PBEsol+D4 run on C3H3BrO2 [Cmc2_1, #36], at 3 GPa finished: mean atomic volume = 9.9 Å³/atom; vs experimental value: C3H3BrO2 (Cmc21) at ambient pressure: volume 12.01 Å³/atom (100 K, diffraction)
MACE-MPA-0 (machine-learned potential) run on LaSc2Si4 [Immm, #71], -1.5% biaxial strain in the (001) plane finished: mean atomic volume = 19.1 Å³/atom
mBEEF run on TiAlCo2 [P4/mmm, #123] finished: mean atomic volume = 12.2 Å³/atom
PET-MAD-S 1.6 (machine-learned potential) run on Nb4Pt5Pd [P4/mmm, #123] finished: mean atomic volume = 16.0 Å³/atom